NbTeF₂ (space group P4/mmm), (001) biaxial strain, ε = +1.2% / MACE-MPA-0 (machine-learned potential) / frequency of the lowest Γ-point optical mode (negative values denote imaginary frequencies): -145.7 cm-1
Cs₂AuInCl₆ (space group Pmn2₁), at the lattice parameters of Cs₂AuInBr₆ / HSE06@PBE / theoretical lowest direct bandgap: 2.160 eV
Cu3Au-type Ni₃Pt, (001) biaxial strain, ε = +0.75% / MEAM (force field) / energy relative to the unstrained structure: 1.065 meV/atom / average in-plane stress (σxx + σyy)/2 (tensile > 0): 1.883 GPa
Gd2PdGa12 (space group P4/nbm) / PBE+U / net magnetic moment μ: 0.00 μB/atom
CaGa₂ (space group P6₃/mmc), (0001) biaxial strain, ε = +1% / r2SCAN meta-GGA / cell parameter a: 4.488 angstrom / lattice parameter c: 7.311 angstrom / crystallographic density Dx: 4.675 g cm⁻³ / average distance from each atom to its closest neighbor: 2.780 angstrom / shortest Ga–neighbor distance in the first coordination shell: 2.673 angstrom / longest Ga–neighbour distance in the first coordination sphere: 3.371 angstrom [experiment: unstrained CaGa2 (P63/mmc): a = 4.471, c = 7.392 Å (Guinier powder XRD)]
P3-NaVS₂ / GGA-PBEsol / volume: 17.7 Å³ per atom [experiment: volume 16.98 Å³/atom (diffraction)]
HfSn4S10 (space group P-3m1) / MACE-MPA-0+D3(BJ) (machine-learned potential) / formation energy: -0.78 eV per atom
ordered Sn₀.₂₅Si₀.₇₅C (space group P3m1) / GGA-PBEsol / crystallographic density Dx: 4.454 g cm⁻³ / average distance from each atom to its closest neighbor: 1.909 angstrom / cell parameter a: 3.202 angstrom / lattice parameter c: 10.54 angstrom / Sn-site bond length averaged over the 4 nearest neighbours: 2.091 angstrom
BiNbSe4 (space group Cmmm) / MACE-MPA-0 (machine-learned potential) (remark: without LO-TO splitting) / highest Γ-point phonon frequency: 205 cm-1
CoNiSi (space group F4̄3m) / GGA-PBEsol / volume: 12.4 Å³ per atom
trigonal Te (space group P3₁21) / GGA-PBE / frequency of the lowest Γ-point optical mode (negative values denote imaginary frequencies): 82.21 cm-1
In₂NiSn (space group Fm3̄m) / DFT-LDA / D(E) averaged from about 0.2 eV below to about 0.2 eV above EF: 0.544 states/eV per atom / mean Fermi velocity ⟨vF⟩: 6.037 10⁵ m/s
MoSiC2 (space group R3m) / DFT-LDA / D(E) averaged from about 0.4 eV below to about 0.4 eV above EF: 0.490 states/eV per atom
Ba₂SrTi₃O₉ (space group P3̄m1), uniaxial ε_[112̄0] = -3%, ε⊥ = 0 / GGA-PBE / energy relative to the unstrained structure: 12.46 meV/atom / uniaxial stress (tension positive): -10.35 GPa
Ni (space group Fm-3m) / PW91 / net magnetic moment μ: 0.61 μB/atom [experiment: saturation moment per atom 0.6 μB (bulk)]
ordered LaI₁.₅Br₁.₅ (space group P6̄), (112̄0) biaxial strain, ε = -3% / GGA-PBEsol / volume: 32.9 Å³ per atom